{"formula": "Na2ZrSnS4", "sg": "Cmmm", "xc": "HSE06", "calculated E_gap [eV]": 1.12}
{"formula": "BaS₂", "sg": "#15", "lab value": "BaS2 (C2/c): optical gap = 2.7 eV (give or take 0.1, taken as an indirect gap, at room temperature, from a Tauc plot of transmittance, on a polycrystalline film)", "xc": "HSE06", "calculated E_gap [eV]": 2.72}
{"formula": "Cu₂FeGeS₄", "sg": "#121", "xc": "PBE", "calculated E_gap [eV]": 0.18}
{"formula": "KMoO₃", "sg": "#221", "xc": "r2SCAN", "calculated E_gap [eV]": 0.00}
{"formula": "ordered K₀.₅Na₀.₅Si₄", "sg": "#10", "xc": "HSE06", "calculated E_gap [eV]": 0.31}
{"formula": "Cu2MoSe4", "sg": "P-42c", "xc": "DD-r2SCANH with spin-orbit coupling", "calculated E_gap [eV]": 1.44}
{"formula": "SnMo₄S₈", "sg": "#216", "xc": "r2SCAN", "calculated E_gap [eV]": 0.31}
{"formula": "SrCuP", "sg": "P63/mmc", "xc": "r2SCAN", "calculated E_gap [eV]": 0.00}
{"formula": "Sm₄MgNi₂B₆", "sg": "#166", "xc": "r2SCAN", "remark": "4f levels left out", "calculated E_gap [eV]": 0.00}
{"formula": "Co₄AlP₃", "sg": "#7", "xc": "r2SCAN", "calculated E_gap [eV]": 0.00}
{"formula": "BaZn(SeO3)2", "sg": "P-1", "lab value": "BaZn(SeO3)2 (phase not stated): optical gap = 3.8 eV (monoclinic)", "xc": "PBE", "calculated E_gap [eV]": 4.23}
{"formula": "TlBiF₄", "sg": "#166", "xc": "r2SCAN", "calculated E_gap [eV]": 4.36}
{"formula": "Sr2MnSnO6", "sg": "R-3", "xc": "HSE06", "calculated E_gap [eV]": 2.62}
{"formula": "Ba₃ScS₄Br", "sg": "#140", "xc": "PBE", "calculated E_gap [eV]": 2.55}
{"formula": "Nb₅SiB₂", "sg": "#140", "lab value": "band gap = 0 eV (Mo5SiB2 type (T2 phase), a metal, no gap)", "xc": "r2SCAN", "calculated E_gap [eV]": 0.00}
{"formula": "Cs₂GeF₆", "sg": "#225", "xc": "DD-r2SCANH with spin-orbit coupling", "calculated E_gap [eV]": 12.70}
{"formula": "Mo₃Re₃Si₂", "sg": "#155", "xc": "r2SCAN", "calculated E_gap [eV]": 0.00}
{"formula": "Hf₂B₂O₇", "sg": "#12", "xc": "PBE", "calculated E_gap [eV]": 3.51}
{"formula": "Rb₂CuTaS₄", "sg": "#70", "xc": "HSE06", "calculated E_gap [eV]": 3.42}
{"formula": "RuPSe", "sg": "#14", "xc": "DD-r2SCANH with spin-orbit coupling", "calculated E_gap [eV]": 1.74}
{"formula": "K₃Th₂Cl₉", "sg": "#194", "xc": "r2SCAN+rVV10", "calculated E_gap [eV]": 0.75}
{"formula": "1T-VSeS", "sg": "#156", "xc": "HSE06", "calculated E_gap [eV]": 0.06}
{"formula": "AgScF₄", "sg": "#140", "xc": "r2SCAN", "calculated E_gap [eV]": 2.77}
{"formula": "RbLaHf₂O₆", "sg": "#38", "case": "NM calculation", "xc": "r2SCAN+rVV10", "calculated E_gap [eV]": 3.98}